Calculated properties

Calculations on InGa2BN4 [Cm] with HSE06@PBE yield a calculated smallest direct gap of 2.196 eV.
With PBEsol, we obtain for Cr4ZnGeC2 [P-6m2] an energy of formation of -0.1 eV per atom.
With PW91, we obtain for TiMoCN [R3m] a calculated band gap of 0.0 eV.
Calculations on ordered GaSe<sub>0.75</sub>S<sub>0.25</sub> [P3m1] (ε_[1-100] = -1%, uniaxial) with PET-OMat-S+D3(BJ) (machine-learned potential) yield a volume of 24 Å³ per atom.
Calculations on an isolated sheet of SnMgO<sub>2</sub> with PBEsol (remark: without LO-TO splitting) yield a top optical phonon of 622 cm⁻¹.
With PBE, we obtain for LiAuSb [P-43m] a density of states within about 0.4 eV of the Fermi level of 0.410 states/eV per atom.
Calculations on KLaNbRuO<sub>6</sub> [F-43m] (ε_[111] = -1.5%, uniaxial) with PBEsol (remark: doubtful) yield a density of states within about 0.2 eV of the Fermi level of 0.393 states/eV per atom, a spin polarisation near the Fermi level of -25.51 % and a largest spin moment on one atom of 0.451 μB.
With r2SCAN, we obtain for VNb<sub>2</sub>CN<sub>2</sub> [P-6m2] (lattice parameters set to TaNb<sub>2</sub>CN<sub>2</sub> values) a density of states within about 0.2 eV of the Fermi level of 0.465 states/eV per atom.
Calculations on Ni<sub>2</sub>Cu<sub>3</sub> [R-3m] with AM05 (remark: doubtful) yield a largest spin moment on one atom of 0.131 μB.
Calculations on SnC [P3m1] with r²SCAN+rVV10 yield a density of states within about 0.2 eV of the Fermi level of 0.221 states/eV per atom.
Measurements on MoTe2 (2H, P63/mmc) at ambient pressure find a band gap of 0.88 eV (300 K, infrared measurement at ambient conditions). Calculations on 3R-molybdenum ditelluride (at 1 GPa) with LDA yield a calculated band gap of 0.6 eV.
Calculations on ordered Sn<sub>0.25</sub>Ge<sub>0.5</sub>Si<sub>0.25</sub>O<sub>2</sub> [Imm2] with SCAN yield a mean electron mass of 0.27 electron masses.
With rev-vdW-DF2, we obtain for MnMoAs<sub>2</sub>Cl<sub>2</sub> [Cm] (+0.8% biaxial strain parallel to (001)) a net moment of 0.4 μB per atom.
With PBE, we obtain for ordered Ge<sub>0.5</sub>Sn<sub>0.5</sub>C [R3m] a density of 6.034 g/cm³, a mean distance to the nearest neighbour of 1.841 Å, a lattice constant a of 3.423 Å, a lattice constant c of 17.52 Å and a mean distance from the Sn site to its 3 nearest neighbours of 2.172 Å.
With PBEsol, we obtain for TiTaVSi6 [P2] a density of states within about 0.2 eV of the Fermi level of 0.290 states/eV per atom.
With PBE, we obtain for Be<sub>3</sub>CaO<sub>4</sub> [Amm2] (remark: without LO-TO splitting) a top optical phonon of 979 cm⁻¹.
Calculations on GaIn3N4 [Pm] (-1% biaxial strain in the (001) plane) with PET-MAD-S 1.6 (machine-learned potential) yield a volume of 14 Å³ per atom.
Calculations on CoAl<sub>3</sub> [P4/mmm] (ε_[100] = +1.2%, uniaxial) with WC yield a density of states within about 0.2 eV of the Fermi level of 0.470 states/eV per atom and a mean Fermi velocity of 5.628 10⁵ m/s.
Calculations on ordered AlTe<sub>0.5</sub>Se<sub>0.25</sub>S<sub>0.25</sub> [Pm] ((100)-plane biaxial strain: +1%, cell clamped out of plane) with HSE06@PBE yield a calculated band gap of 2.1 eV.
With PBEsol, we obtain for an isolated sheet of CoCl<sub>2</sub> (cobalt(II) chloride) (uniaxial Δa/a<sub>0</sub> = +0.75%, with a the shortest lattice vector) a largest spin moment on one atom of 2.466 μB, an energy relative to the unstrained cell of 0.010 meV/atom and a uniaxial stress, positive in tension of 0.039 N/m.
In experiments on PbS0.5Se0.5 (alloy, Fm-3m), the band gap is 0.33 eV (300 K). Calculations on ordered PbS<sub>0.5</sub>Se<sub>0.5</sub> [P4/mmm] with LDA (VWN) yield a calculated smallest direct gap of 0.175 eV.
Calculations on M'-type yttrium tantalate (-1.5% biaxial strain parallel to (001)) with PBEsol yield a hole mass (harmonic mean over directions) of 1.843 m_e, an energy relative to the unstrained cell of 5.325 meV/atom and a mean in-plane stress, positive in tension of -4.515 GPa.
With PBE, we obtain for TbMnGe [Pnma] an energy of formation of -0.5 eV per atom.
Calculations on NbSTe [P-6m2] (lattice parameters set to ReSTe values) with r²SCAN+rVV10 yield a density of states within about 0.2 eV of the Fermi level of 1.132 states/eV per atom.
Calculations on GaPN<sub>2</sub>O [Cm] (-1.5% biaxial strain parallel to (001)) with HSE06@PBE yield a calculated smallest direct gap of 5.972 eV.
In the lab, Cr3B4 (Immm) shows a = 2.952, b = 2.986, c = 13.02 Å (diffraction, on the paper's own axes). In the lab, unstrained Cr3B4 (Immm) shows a density of 5.76 g/cm³ (theoretical density). With PBE, we obtain for Cr<sub>3</sub>B<sub>4</sub> [Immm] (+2% biaxial strain parallel to (001)) a lattice constant a of 2.976 Å, a lattice constant b of 2.997 Å, a lattice constant c of 12.88 Å, a density of 5.758 g/cm³, a mean distance to the nearest neighbour of 1.934 Å and a shortest distance from Cr to its first shell of neighbours of 2.135 Å.
With MACE-MPA-0 (machine-learned potential), we obtain for PdAuSn<sub>8</sub> [C222] (ε_[010] = -1.5%, uniaxial) an energy relative to the unstrained cell of 0.761 meV/atom and a uniaxial stress, positive in tension of -0.639 GPa.
With optB88-vdW, we obtain for GeC [Pm] (+2% uniaxial strain along [100], other dimensions held) a density of states within about 0.4 eV of the Fermi level of 0.227 states/eV per atom.
Calculations on HfNbZr<sub>2</sub>S<sub>8</sub> [C222] with PET-MAD-S 1.6 (machine-learned potential) yield an energy of formation of -1.5 eV per atom.
With HSE06@PBE, we obtain for ordered Sn<sub>0.5</sub>Ge<sub>1.5</sub>SiN<sub>4</sub> [Pm] a calculated band gap of 3.7 eV.
Calculations on ordered Sc<sub>0.8</sub>Ga<sub>0.2</sub>N [R-3m] (lattice parameters set to Sc<sub>4</sub>InN<sub>5</sub> values) with PBEsol yield a mean distance to the nearest neighbour of 2.249 Å and a mean distance from the Ga site to its 6 nearest neighbours of 2.208 Å.
With PBEsol, we obtain for ordered In<sub>0.5</sub>Al<sub>0.5</sub>P<sub>0.5</sub>As<sub>0.5</sub> [Pmm2] (at 0.5 GPa) a calculated band gap of 0.9 eV.